Simulation summary

V3AsN in Cmcm; r²SCAN; shear modulus 81 GPa; Young's modulus 207 GPa
Ruddlesden–Popper Sr3V2O7 in I4/mmm; r²SCAN; shear modulus 87 GPa; Young's modulus 221 GPa
FeLi3Si2O7 in P6_3; r²SCAN; shear modulus 50 GPa; Young's modulus 127 GPa
Mn3Ca2O8 in C2/m; r²SCAN; shear modulus 64 GPa; Young's modulus 167 GPa
LiFeO2 in Pna21; r²SCAN+U; shear modulus 41 GPa; Young's modulus 106 GPa
ordered SnTe0.5Se0.5 in R-3m; r²SCAN; shear modulus 30.9 GPa; Young's modulus 76 GPa
BaCaGe in Pnma; r²SCAN; shear modulus 20 GPa; Young's modulus 49 GPa
RhLa2Ge3 in P6/mmm; r²SCAN; shear modulus 51 GPa; Young's modulus 129 GPa
TaAcO4 in Cmc2_1; r²SCAN; shear modulus 72 GPa; Young's modulus 186 GPa
Ruddlesden-Popper FeSr2O4; r²SCAN; shear modulus 71 GPa; Young's modulus 179 GPa
K3NaSn3Se8 in P4/nbm; r²SCAN+rVV10; shear modulus 11 GPa; Young's modulus 27 GPa
perovskite HfCaO3; r²SCAN; shear modulus 101 GPa; Young's modulus 253 GPa
Sn5GaCo3 in C2/m; r²SCAN; shear modulus 47 GPa; Young's modulus 119 GPa
MoTiB2 in Amm2; r²SCAN; shear modulus 226 GPa; Young's modulus 533 GPa
2H-BaNiO3 in P63/mmc; r²SCAN; shear modulus 29 GPa; Young's modulus 80 GPa
Hf3ZrC4 in Pm-3m; r²SCAN; shear modulus 189 GPa; Young's modulus 449 GPa
RbYO2 in R-3m; r²SCAN; shear modulus 52 GPa; Young's modulus 130 GPa
Ga3MnMg2 in Cmcm; r²SCAN; shear modulus 41 GPa; Young's modulus 102 GPa
Al4CdSb4S in R3m; r²SCAN+rVV10; shear modulus 29 GPa; Young's modulus 74 GPa
zinc blende InP; r²SCAN+rVV10; shear modulus 34 GPa; Young's modulus 88 GPa; vs lab value: shear modulus = 34.3 GPa (isotropic average of measured elastic constants), Young's modulus = 86 GPa
Al6TaTi in P4/mmm; r²SCAN; shear modulus 109 GPa; Young's modulus 254 GPa
CuMn5S8 in F-43m; r²SCAN; shear modulus 17 GPa; Young's modulus 48 GPa
GaCa2PS5 in Pnma, without spin polarization; r²SCAN+rVV10; shear modulus 17.5 GPa; Young's modulus 45.4 GPa
NaP5 in Pnma; r²SCAN; shear modulus 22 GPa; Young's modulus 56 GPa